First-principles data

When Sc2Y2O in P4/mmm, #123 (under 6 GPa pressure) is calculated with rev-vdW-DF2, the volume per atom is 20 Å³/atom.
We ran PBEsol on GeSiC2 in P3m1, #156 and found that its volume per atom is 11 Å³/atom.
When Pd8NbTi in P4/m, #83 (under 4 GPa pressure) is calculated with PET-MAD-S 1.6 (machine-learned potential), the volume per atom is 15 Å³/atom.
We ran SevenNet-l3i5+D3(BJ) (machine-learned potential) on C20H10Cl8O4 in P-1, #2 and found that its volume per atom is 13 Å³/atom.
When CuMn4Hf5 in P4/mmm, #123 is calculated with PBEsol, the volume per atom is 15 Å³/atom.
When ScBaB2O6 in R-3, #148 is calculated with OFR2, the volume per atom is 13 Å³/atom.
When C4H16Cl6N2Pt in Immm, #71 (under uniaxial strain of -1.6% in the [100] direction) is calculated with r2SCAN+D3(BJ), the volume per atom is 13 Å³/atom.
When SnCu6 in R-3m, #166 is calculated with r2SCAN+SOC, the volume per atom is 13 Å³/atom.
We ran GFN1-xTB (tight binding) on SnNb3S5Se3 in P3m1, #156 (under 0.5 GPa pressure) (remark: doubtful: it relaxed to a cell whose proportions differ from the given one's by over 8%) and found that its volume per atom is 17 Å³/atom.
When Al2BaGeO6 in R-3, #148 is calculated with SevenNet-l3i5 (machine-learned potential), the volume per atom is 14 Å³/atom.
We ran r²SCAN on BaPt3Cu2 in P6/mmm (-1.2% uniaxial strain along [0001]) and found that its volume per atom is 18 Å³/atom.
When PbRb2Te2 in Ibam, #72 (+1.5% biaxial strain parallel to (001)) is calculated with r²SCAN, the volume per atom is 48 Å³/atom.
We ran WC on AuSn4InSb4 in P2 (at 6 GPa) and found that its volume per atom is 25 Å³/atom.
We ran PET-MAD-S 1.6+D3(BJ) (machine-learned potential) on Ag2Na2Rb2SbP in Pm, #6 and found that its volume per atom is 28 Å³/atom.
When ZnGaInO4 in R3m, #160 is calculated with MACE-MPA-0 (machine-learned potential), the volume per atom is 12 Å³/atom.
We ran PBEsol on Hg4Mg3Se7 in R3m, #160 (29% unlike-species pairs, R3m ordering) and found that its volume per atom is 28 Å³/atom.
When CaMgIn2Al in I-4m2 is calculated with r²SCAN, the volume per atom is 25 Å³/atom.
When β-USi2 in P6/mmm, #191 (+2% biaxial strain parallel to (10-10)) is calculated with MS-B86bl, the volume per atom is 18 Å³/atom. As measured, unstrained USi2 (P6/mmm) has a volume of 20.08 Å³/atom (diffraction).
We ran rev-vdW-DF2 on Ge3S2Se2Te2 in P3m1, #156 and found that its volume per atom is 23 Å³/atom.
When LaY3Si4 in Pm (Amm2 order with 39% unlike pairs) is calculated with r²SCAN, the volume per atom is 23 Å³/atom.
We ran PBEsol on Au3AgGe in C2/c, #15 and found that its volume per atom is 17 Å³/atom.
When AgAl5SeS7 in R3m, #160 is calculated with r²SCAN, the volume per atom is 19 Å³/atom.
When LaPdGa2 in Cmcm is calculated with PBEsol, the volume per atom is 21 Å³/atom.
When CTe2 in P42/mnm, #136 is calculated with HSE06+D3, the volume per atom is 40 Å³/atom.
We ran SevenNet-0 (machine-learned potential) on MnSr2CdO5 in Immm, #71 (remark: not the ground state) and found that its volume per atom is 14 Å³/atom.
We ran PBEsol on NiMn4C2As in P-6m2, #187 (+0.8% biaxial strain parallel to (11-20)) and found that its volume per atom is 11 Å³/atom.
We ran r²SCAN on WBaSe3 in Pm-3m, #221 and found that its volume per atom is 25 Å³/atom.
We ran MACE-MPA-0 (machine-learned potential) on LaLuP2 in R-3m and found that its volume per atom is 24 Å³/atom.
When Ga2InAgLa in Imm2, #44 is calculated with PET-OMat-S (machine-learned potential), the volume per atom is 23 Å³/atom.
When Ti2LaBaN5 in P4/mmm, #123 is calculated with PBEsol, the volume per atom is 14 Å³/atom.
When XeF4 in I4/m, #87 (under 4 GPa pressure) is calculated with rVV10, the volume per atom is 14 Å³/atom.
When Y2S2Te in Immm, #71 is calculated with PET-OMat-S (machine-learned potential), the volume per atom is 30 Å³/atom.